ClCu (P63mc, #186), at the lattice parameters of CuBr by PBE+D4 -> elastic constant C33 43.95 GPa, elastic constant C44 10.17 GPa, VRH Poisson's ratio 0.255, polycrystalline longitudinal sound velocity 3.152 km/s, transverse acoustic velocity v_T in polycrystalline form 1.807 km/s, θ_D from elastic constants 210.6 K; vs measured: unstrained ClCu (sphalerite, F-43m): Debye temperature = 240 K (300 K); unstrained ClCu (zincblende, F-43m): Poisson's ratio = 0.396 (Hill average from single-crystal stiffnesses, ultrasonic pulse), longitudinal speed of sound = 3.512 km/s (Hill average from single-crystal stiffnesses, ultrasonic pulse), transverse speed of sound = 1.456 km/s (Hill average from single-crystal stiffnesses, ultrasonic pulse)
Bi2Sb2Se3Te3 (Cm, #8) by RPBE+D3 -> calculated min. direct gap 0.176 eV
BaCdSn2 (Amm2, #38) by LDA (remark: doubtful: it includes the strain energy of another functional's geometry) -> E_form -0.3 eV atom⁻¹
HfO7Pb3Zr (I4mm, #107) by MACE-MPA-0 (machine-learned potential) -> E_form -2.4 eV atom⁻¹
ε-H2Ti by r2SCAN -> atomic volume 7 Å³ per atom; vs measured: volume = 7.25 Å³/atom (diffraction)
Ga8P5As3 (Pm), +0.5% biaxial strain in the (100) plane by HSE06@PBE -> calculated min. direct gap 1.651 eV
F6SnZr, ultrathin sheet, strained +1% along both in-plane axes by PBE -> calculated band-gap energy 4.9 eV
HgPbSTe (R3m, #160) by PBEsol -> atomic volume 31 Å³ per atom
Bi2Ge2Te5 (Cm, #8), +0.75% uniaxial strain parallel to [100] by PET-MAD-S 1.6 (machine-learned potential) -> strain energy per atom 0.256 meV atom⁻¹, longitudinal stress in uniaxial tension (+) or compression (−) 0.329 GPa
Zr4Al2CN (P-3m1) by PET-OMat-S (machine-learned potential) -> B_0 124 GPa
Be5CoO6 (Cm, #8) by LDA (remark: not the ground state) -> ρ 3.783 g/cm³, average nearest-neighbor distance ⟨d_NN⟩ 1.643 Å, lattice parameter a 10.13 Å, b-axis length 2.702 Å, c-axis length 6.647 Å, conventional unit-cell parameter β 105.2 deg
InO7ScSi2 (C2, #5), (010) biaxial strain, ε = +1% by PBEsol -> electron effective mass m* 0.51 m_e
AsFH4 (P63mc, #186) by PBE -> direction-averaged optical dielectric constant 1.617, orientationally averaged refractive index in the long-wavelength limit 1.271, linear birefringence (e-ray index minus o-ray index) 0.085
Ge2Te5V2 (P-3m1, #164) by RPBE -> magnetic moment 0.5 μB per atom
ClLaTe (P63mc, #186) by PBE0@PBE -> calculated band-gap energy 4.1 eV
CaO6SrV2 (P4/mmm, #123) by SevenNet-0 (machine-learned potential) -> elastic constant C44 62.34 GPa
Y3In2Al3N8 (Cm), -1.6% biaxial strain in the (001) plane by PBEsol -> lattice parameter a 20.70 Å, b-axis length 3.153 Å, c-axis length 5.673 Å, ρ 6.218 g/cm³, average nearest-neighbor distance ⟨d_NN⟩ 2.157 Å, shortest center-to-vertex distance in the N coordination polyhedron 2.079 Å
PbSiSn2 (R3m, #160) by SevenNet-l3i5 (machine-learned potential) -> shear modulus (VRH average) 12.03 GPa, VRH-averaged elastic modulus E 32.91 GPa, elastic constant C11 56.81 GPa, elastic constant C12 33.03 GPa, elastic constant C13 32.31 GPa, elastic constant C33 64.25 GPa
Al3AsBi2 (P3m1) by LDA (remark: without LO-TO splitting) -> highest Γ-point phonon frequency 352 1/cm
FePt (C2/m, #12) by PBE (remark: doubtful: it includes the strain energy of another functional's geometry) -> E_form -0.2 eV atom⁻¹; vs measured: FePt (P4/mmm): formation enthalpy = -46 kJ/mol, or -0.2384 eV/atom (high-temperature direct synthesis calorimetry)
Cd5S4Se (R3m, #160) by PBE -> electron effective mass m* 0.11 m_e
CdCu (Fd-3m, #227) by PBE+SOC -> DOS near E_F (about ±0.2 eV) 0.260 states/eV per atom, average electron speed at the Fermi level 13.55 10⁵ m/s
GePb2Si5 (Cmm2, #35) by WC (remark: doubtful: it includes the strain energy of another functional's geometry) -> E_form 0.3 eV atom⁻¹
rutile GeO2 (P42/mnm, #136), (100) biaxial strain, ε = +2% by PBE -> lowest optical-branch frequency at the BZ center (negative for an imaginary mode) 169.9 1/cm
HfPdSi (Pnma, #62) by PBE -> atomic volume 16 Å³ per atom; vs measured: volume = 16.05 Å³/atom (diffraction)
Cl2Cu4O (I4/mmm, #139), at 6 gigapascals by GFN1-xTB (tight binding) (remark: doubtful: it relaxed to a cell whose proportions differ from the given one's by over 8%) -> atomic volume 14 Å³ per atom
Be2Ge2Na (P4/nmm, #129) by PET-OMAD-S (machine-learned potential) -> E_form 0.0 eV atom⁻¹
RuFeTe2Se2 (P2/m), +1.5% biaxial strain in the (100) plane by PBE (remark: doubtful) -> lattice parameter a 5.079 Å, b-axis length 3.903 Å, c-axis length 6.233 Å, ρ 7.672 g/cm³, average nearest-neighbor distance ⟨d_NN⟩ 2.496 Å, shortest center-to-vertex distance in the Fe coordination polyhedron 2.450 Å
GeNiPdSi (Pm, #6) by PBEsol -> DOS near E_F (about ±0.2 eV) 0.270 states/eV per atom
CoO2Zn (Cm, #8), (001) biaxial strain, ε_∥ = -2.25%, ε_⊥ = 0 by PBE+U -> max. atomic spin moment m_s 2.495 Bohr magnetons
Ga2Li2SSe3 (P3m1, #156) by PBE+D3(BJ) -> atomic volume 19 Å³ per atom
D03 Fe3Ga (Fm-3m), no spin by vdW-DF-cx -> DOS near E_F (about ±0.4 eV) 2.018 states/eV per atom